First-principles data

When substitutional C on the P site (C_P) (9-fold site) in titanium iridium phosphide (TiIrP) (space group P31m, No. 157) (substituted fraction x = 1/9) is calculated with PET-OMAD-S (machine-learned potential), the ΔE_sub is 3.08 eV.

When the LaRhNiSnSb (1 0 0) surface (space group P4/nmm, No. 129) (thickness t = 8.8 Å) is calculated with SG4 (remark: doubtful: it includes the strain energy of another functional's geometry), the surface energy is 1.24 J/m².

We ran DFT-HSE06 on chalcopyrite ZnSnAs2 and found that its computed width of the largest electronic gap close to EF is 0.691 eV and its computed energy gap between occupied and unoccupied states is 0.691 eV. Measurements on it find a band gap of 0.7 eV (polycrystal, thermal gap from Arrhenius slope of high-temperature conductivity).

When KRb3Ge2I8 (space group Amm2, No. 38) is calculated with PBEsol+D3 (remark: doubtful: it includes the strain energy of another functional's geometry), the excess enthalpy over a mechanical mixture of I4/mmm Rb2GeI4 and I4/mmm K2GeI4 is 1.064 meV per atom.

When Ag6ZnSn2 intermetallic (space group Immm, No. 71) is calculated with PET-OMat-S (machine-learned potential), the Voigt–Reuss–Hill shear modulus is 15.49 GPa, the aggregate Young's modulus Y (VRH) is 43.36 GPa, the ν_VRH is 0.400, the longitudinal sound speed in the polycrystalline material is 3.247 km s⁻¹, the transverse elastic wave velocity in the polycrystal is 1.328 km s⁻¹ and the Debye temperature (elastic) is 165.0 K.

When CaNi2In2 (space group I4/mmm) is calculated with SevenNet-l3i5 (machine-learned potential), the volume per atom is 20.3 Å³/atom.

We ran OFR2 on strontium molybdenum sulfide (SrMo6S8) (space group R-3, No. 148) and found that its DOS near EF (about ±0.4 eV) is 0.523 states/eV per atom.

We ran HISS on titanium vanadium nitride (TiV3N) (space group P4/mmm, No. 123) (remark: doubtful: the cell and its end members may not have kept one structure) and found that its excess enthalpy over a mechanical mixture of Pm-3m Ti4N and Pm-3m V4N is -75.31 meV per atom.

When Nb3Au intermetallic (space group P4/mmm, No. 123) is calculated with DFT-r2SCAN, the computed band gap is 0.00 eV. Experimentally, Nb3Au (A15, Pm-3n) has a band gap of 0 eV (a metal, no gap).

We ran MACE-MPA-0 (machine-learned potential) on a neutral missing Hf atom (V_Hf) (6-fold site) in Hf4C3Ge (space group P63/mmc, No. 194) (pure-element reservoirs, 48-atom supercell) and found that its E_form is 6.89 eV.

We ran DFT-HSE06 on Mg4PdAu2 (space group R-3m) and found that its computed band gap is 0.00 eV.

When substitutional Sb on the Ge site (Sb_Ge) (site 1 of 3) in Ge5Te6 (space group C2/m, No. 12) (substituted fraction x = 1/15) is calculated with DFT (LDA), the DOS near EF (about ±0.4 eV) is 0.506 states/eV per atom.

We ran DFT-r2SCAN on a (0 1 0)-oriented surface of lanthanum platinum germanide (La3Pt2Ge4) (space group C2/m, No. 12) (thickness t = 4.3 Å) and found that its surface energy is 1.18 J/m².

We ran DFT-PBEsol on the (101) surface of Sc5Ag4Zn (space group P4/mmm) (9.9 Å film) and found that its vacuum work function is 3.60 eV.

We ran DFT (LDA) on a (1 0 0)-oriented surface of magnesium cadmium zinc selenide (Mg2CdZn2Se5) (space group Imm2, No. 44) (thickness t = 4.1 Å) and found that its computed band gap is 2.64 eV.

We ran DFT-PBEsol on NbMoW12Al2 intermetallic (space group C2/m, No. 12) and found that its volume per atom is 15.6 Å³/atom.

We ran DFT-HSE06 on calcium yttrium indium nitride (CaY2InN) (space group P4/mmm, No. 123) and found that its E_f is -1.04 eV per atom.

When platinum gallium arsenide (Pt5GaAs) (space group P4/mmm, No. 123) is calculated with WC, the DOS near EF (about ±0.4 eV) is 0.238 states/eV per atom.

We ran HSEsol on orthorhombic Cu2GeSe3 (space group Imm2) and found that its DOS near EF (about ±0.4 eV) is 0.043 states/eV per atom.

When dolerophanite (Cu2SO5) is calculated with HISS (remark: doubtful), the computed width of the largest electronic gap close to EF is 4.181 eV.

When a (1 0 0)-oriented surface of lanthanum iridium rhodium antimonide (LaIrRhSb2) (space group P4/nmm, No. 129) (thickness t = 9.1 Å) is calculated with DFT-r2SCAN, the ⟨dNN⟩ is 2.678 Å, the geometric slab thickness excluding atomic radii is 7.526 Å and the shortest nearest-neighbor distance is 2.558 Å.

When a neutral missing Bi atom (V_Bi) (8-fold site) in HfZr2Ni4Bi4 intermetallic (space group Fmm2, No. 42) (pure-element reservoirs, 33-atom supercell) is calculated with PET-OMat-S+D3(BJ) (machine-learned potential), the E_form is 4.35 eV.

When the (110) surface of Pt4Pd5Zn4 (space group I4/m) (6.8 Å film) is calculated with DFT-PBEsol, the surface energy is 1.97 J/m².

When NbRu2Fe (space group P4/mmm) is calculated with optB86b-vdW+SOC, the magnetic moment is 1.01 Bohr magnetons per atom.